Simulation summary

[PBE+D3(BJ)] ordered In0.5Ga0.5S0.25Se0.75 (P3m1): volume = 26.0 Å³/atom
[PBE+D3(BJ)] Ga6SeS5 (Cm), +3% biaxial strain parallel to (100): volume = 23.1 Å³/atom
[GGA-PBEsol] Ti2N2O (Imm2), same cell size and shape as Ge2N2O: static dielectric constant = 11.7
[PET-OMAD-S (machine-learned potential)] Hf3VSe8, ultrathin sheet, in-plane strain: +1.6%, biaxial: energy relative to the unstrained cell = 4.033 meV/atom, mean in-plane stress, positive in tension = 1.047 N/m
[r2SCANh] ordered Ga0.5Al0.5Sb (Cm): computed smallest direct gap = 1.028 eV
[GGA-PBE] NaNiS2 (C2/c), same cell size and shape as NaNiSe2: density of states within about 0.2 eV of the Fermi level = 0.689 states/eV per atom
[PBE+D3] hexagonal Li3P (remark: without LO-TO splitting): highest zone-center phonon = 508 cm-1
[GFN1-xTB (tight binding)] ordered W0.75Mo0.25S0.5Se1.5 (P3m1), -0.8% biaxial strain parallel to (0001): volume = 18.2 Å³/atom
[GGA-PBEsol] ScN (Fm-3m), same cell size and shape as TiN (remark: doubtful; without LO-TO splitting): highest zone-center phonon = 478 cm-1 [expt.: ScN (Fm-3m): highest zone-centre phonon = 340.7 cm⁻¹ (film, spectroscopic ellipsometry)]
[GGA-PBEsol] NbW2CN2 (P3m1): volume = 12.3 Å³/atom
[DFT-LDA] PtNiTe2 (R3m): formation energy = -0.25 eV/atom
[GGA-PBEsol] AgSbSe2 (P4/mmm), +0.75% uniaxial strain along [110]: computed band gap = 0.00 eV [expt.: unstrained AgSbSe2 (Fm-3m): band gap = 0.58 eV (298 K)]
[Tersoff (force field)] ordered Ge0.625Si0.375 (Cm), +3% uniaxial strain parallel to [100]: volume = 22.0 Å³/atom
[r²SCAN] CaZn2O3 (P3m1): computed smallest direct gap = 1.251 eV
[HSE] ordered Ge0.5Si0.5C (P-6m2): computed smallest direct gap = 2.448 eV
[GGA-PBE] Sr3CdF8 (Pm-3m), same cell size and shape as Ca3CdF8: mean distance to the nearest neighbour = 2.347 Å, mean distance from the Sr site to its 8 nearest neighbours = 2.407 Å